We ran DFT-r2SCAN on Mg2AlSbN4 [Pmn2_1, no. 31] (temperature: 300) and found that its lattice thermal conductivity along c at 300 K by the Boltzmann equation in r2SCAN is 60.48 W/(m K).
We ran G0W0@r2SCAN on CuIn [P6_3/mmc, no. 194] and found that its lifetime of electrons at 2 eV by G0W0 is 11.1 fs, its inelastic mean free path of electrons at 2 eV by G0W0 is 15.1 nm, its inelastic mean free path of electrons at 5 eV by G0W0 is 3.4 nm, its lifetime of holes at 2 eV by G0W0 is 13.3 fs and its inelastic mean free path of holes at 2 eV by G0W0 is 8.8 nm.
We ran HSE06, on the structure from r2SCAN+U on Ti8O13 [R-3, no. 148] and found that its electronic permittivity is 5.32.
When HfTi4N5 [I4/m] (spin-orbit: if heavy) is calculated with Eliashberg theory (on r2SCAN's linear response, with PBEsol's spin-orbit correction), the coherence length without defects in r2SCAN, with any correction for spin-orbit coupling is 35 nm, the spread of the superconducting gap over the Fermi surface in r2SCAN, with any correction for spin-orbit coupling is 39 % and the product of λ and the phonons' mean square energy in r2SCAN, with any correction for spin-orbit coupling is 1233 meV².
We ran r2SCAN with independent particles and HSE06's gap, at long wavelengths on MnScGaS4 [Pnma, no. 62] (gap: HSE06, wavelength: 589, thickness: 500) and found that its long-wave refractive index by independent particles is 2.47 and its long-wave birefringence by independent particles is 0.086.
We ran DFT-r2SCAN on Li2MgGa(312) [P4/nmm, no. 129] and found that its surface energy is 0.89 J/m2.
When Hf2BeC2(01-18) [R3m, no. 160] is calculated with DFT-r2SCAN, the surface energy is 2.51 J/m2.
We ran DFT-r2SCAN on ZnSnP2 [P-4m2, no. 115] (temperature: 300, grain: 20) and found that its lattice thermal conductivity in its best direction at 300 K by the Boltzmann equation in r2SCAN is 49.93 W/(m K), its mean lattice thermal conductivity with one isotope of each element at 300 K by the Boltzmann equation in r2SCAN is 57.03 W/(m K), its share of the heat-carrying phonons' scattering that is by four-phonon collisions at 300 K by the Boltzmann equation in r2SCAN is 16.3 %, its free path beyond which half of the heat is carried at 300 K by the Boltzmann equation in r2SCAN is 477.3 nm, its lattice thermal conductivity along a at 300 K by the Boltzmann equation in r2SCAN is 49.93 W/(m K) and its lattice thermal conductivity along b at 300 K by the Boltzmann equation in r2SCAN is 49.93 W/(m K). Experimentally, ZnSnP2 (I-42d) has a thermal conductivity of 4.2 W/(m K) (polycrystal, 300 K, flash thermal diffusivity).